KB3O5 [P21/c]
functional: HSE06+D3
volume: 11.8 Å³ per atom

hexagonal NbB$_{2}$
functional: SCAN
volume: 9.2 Å³ per atom

Zn$_{2}$In$_{2}$S$_{5}$ [R3m, rhombohedral]
functional: GGA-PBE
volume: 22.9 Å³ per atom
measured: volume = 22.00 Å³/atom (diffraction)

double perovskite Ba$_{2}$YTaO$_{6}$ [Fm$\bar{3}$m, cubic]
functional: BLYP
volume: 15.9 Å³ per atom

PtHg2 [P4/mmm]
functional: BEEF-vdW
volume: 24.1 Å³ per atom
measured: volume = 21.33 Å³/atom (diffraction)

Na$_{2}$CdSnS$_{4}$ [C2, monoclinic]
functional: OFR2
volume: 26.0 Å³ per atom

Na$_{2}$MnGe$_{2}$Se$_{6}$ [I4/mcm, tetragonal]
functional: RPBE
volume: 30.1 Å³ per atom
measured: volume = 26.19 Å³/atom (153 K, diffraction)

α-CsCl [Pm$\bar{3}$m, cubic]
functional: revTPSS
volume: 35.7 Å³ per atom
measured: volume = 34.84 Å³/atom (diffraction)